Within DFT-PBEsol, ordered PbGe₀.₅Si₀.₅ (R3m, no. 160) is found to have a N(E) within ~0.2 eV of EF of 0.123 states/eV per atom.
Within DFT-PBE, ordered WSe₀.₂₅S₁.₇₅ (Cm, no. 8) (-2.4% biaxial strain parallel to (100)) (remark: doubtful) is found to have a CBM effective mass of 0.43 mₑ.
Within PBE0@PBE, Si₂GeO₆ (C222, no. 21) (-1.5% biaxial strain parallel to (100)) is found to have a theoretical bandgap energy of 7.21 eV.
Ag₅CuSn₂ (P2₁/m, no. 11) was studied in PET-OMat-S (machine-learned potential) (remark: without LO-TO splitting), where its maximum zone-center phonon frequency (no LO-TO splitting) equals 145 cm^-1.
Within DFT-PBE, yttrium monoaluminate (Cc, no. 9) is found to have an average of the 5 shortest interatomic distances from the Y site of 2.270 Å.
Pb2ZrSnSe6 (Cm) (+0.75% shear strain between [100] and [010]) was studied in DFT-r2SCAN, where its mean distance to the closest neighbouring atom equals 2.595 Å, its shortest Sn–X distance (X in the first shell) equals 2.479 Å and its longest Sn–neighbour distance in the first coordination sphere equals 2.630 Å.
ordered Cd₀.₅Hg₀.₅Te (P3m1, no. 156) was studied in Stillinger-Weber (force field), where its bulk modulus B equals 42 GPa.
YAl2BN4 (Cm) (at 6 GPa) was studied in DFT-PBEsol, where its mean atomic volume equals 9.5 Å³/atom.
Within DFT-PBE, Hf₂CoPt₃Si₄ (P-4m2, no. 115) is found to have a theoretical bandgap energy of 0.00 eV.
CaY2CrO6 (R-3) (-2% biaxial strain in the (0001) plane) was studied in DFT-PBEsol, where its total magnetic moment per atom equals 0.20 Bohr magnetons per atom.
Zn8S3Se3Te2 (P3m1) was studied in DFT (LDA), where its theoretical bandgap energy equals 0.27 eV.
FeCoPdNi (Pmmm, no. 47) (+3% biaxial strain parallel to (100)) was studied in DFT-PBEsol, where its mean atomic volume equals 12.0 Å³/atom.
NbMo₃N₄ (C2/m, no. 12) (+1% biaxial strain parallel to (010)) was studied in DFT-PBE, where its longest Mo–neighbour distance in the first coordination sphere equals 2.248 Å and its strain component in the direction normal to (010) equals -0.715 %.
Within DFT-PBEsol, ordered Mg₀.₂₅Zn₀.₇₅O (R3m, no. 160) (ε_[1-100] = +3%, uniaxial) is found to have an orientationally averaged effective hole mass (harmonic average) of 0.539 mₑ, a strain energy per atom of 3.866 meV/atom and a uniaxial stress σ (positive in tension) of 3.698 GPa.
Within WC, zinc-blende AlP (F-43m) is found to have a Hill shear modulus of 45.73 GPa, a Young's modulus (Voigt–Reuss–Hill average) of 116.8 GPa, an energy difference ΔE with respect to the wurtzite phase of -3.57 meV/atom, a Hill-averaged Poisson ratio of 0.277 and a Vickers hardness predicted by an empirical model of 6.905 GPa. In the lab, it shows a Vickers hardness of 9.4 GPa (zincblende).
Within DFT-PBE, Li₆In₅Al (P3m1, no. 156) (P = 2.5 GPa) is found to have a N(E) within ~0.4 eV of EF of 0.172 states/eV per atom.
Within SCAN, In3AuP4 (Pmmm) is found to have a N(E) within ~0.2 eV of EF of 0.341 states/eV per atom.
AgAu6Mg5 (P3m1) was studied in DFT-PBEsol, where its N(E) within ~0.4 eV of EF equals 0.318 states/eV per atom.
Within SCAN, lutetium orthoniobate (Cmmm, no. 65) is found to have a CBM effective mass of 0.87 mₑ.
In3GaO6 (R3) (-2.4% biaxial strain in the (0001) plane, other dimensions held) was studied in DFT-PBEsol, where its strain energy per atom equals 22.28 meV/atom and its mean in-plane normal stress in the tension-positive convention equals -12.47 GPa.
ordered Hf₀.₅Zr₀.₂₅Ti₀.₂₅O₂ (C222, no. 21) (+0.5% biaxial strain parallel to (001)) was studied in DFT-r2SCAN, where its mean atomic volume equals 13.5 Å³/atom.
aluminium nitride was studied in WC, where its theoretical lowest direct band-gap energy E_dir equals 4.117 eV. Measurements on it find a band gap of 6.2 eV (2H, 300 K).
Within PBE+D3(BJ), ordered MoSe₁.₅Te₀.₅ (P3m1, no. 156) (+1.6% biaxial strain parallel to (0001)) (remark: doubtful) is found to have an orientationally averaged electronic relative permittivity εr,∞ of 15.75 and a long-wavelength index of refraction (isotropic average) of 3.969.
Within DFT-PBEsol, Ni₁₀Zn₃Si₃ (Amm2, no. 38) (-0.75% biaxial strain parallel to (010)) is found to have a lattice constant a of 7.309 Å, a lattice parameter b of 6.433 Å, a lattice parameter c of 7.407 Å, a mass density of 8.270 g cm⁻³, a mean distance to the closest neighbouring atom of 2.347 Å and a shortest Ni–X distance (X in the first shell) of 2.279 Å.
Within PET-OMat-S (machine-learned potential), Fe₂PtPdNi₄ (Pmmm, no. 47) (ε_biax = +2% in the (001) plane, all other strains zero) is found to have a strain energy per atom of 11.94 meV/atom and a mean in-plane normal stress in the tension-positive convention of 7.381 GPa.
bcc elemental iron (Im-3m, no. 229) was studied in AM05, where its mean atomic volume equals 10.8 Å³/atom. In experiments on Fe (Im-3m), the volume is 11.64 Å³/atom (10 K, diffraction).
Within DFT (LDA), ordered Ru₂Ge₀.₅Si₀.₅ (P-6m2, no. 187) (remark: doubtful: it includes the strain energy of another functional's geometry) is found to have an enthalpy of formation of -0.01 eV per atom.
Within PET-MAD-S 1.6 (machine-learned potential), ordered Cs₀.₅K₀.₅CaAs (Pmmm, no. 47) is found to have a bulk modulus B of 25 GPa.
TlInSb2 (P4/mmm) was studied in MACE-MPA-0 (machine-learned potential), where its enthalpy of formation equals 0.06 eV per atom.
Ba2ScNbO6 (Pmm2) was studied in DFT-PBEsol (remark: without LO-TO splitting), where its maximum zone-center phonon frequency (no LO-TO splitting) equals 734 cm^-1.
Within revPBE, zirconium disulphide (Fm-3m, no. 225) is found to have a theoretical bandgap energy of 0.00 eV. Measurements on ZrS2 (phase not stated) find a band gap of 1.7 eV (bulk).
PbSi₇C₈ (P3m1, no. 156) was studied in GFN1-xTB (tight binding), where its orientationally averaged effective hole mass (harmonic average) equals 1.524 mₑ.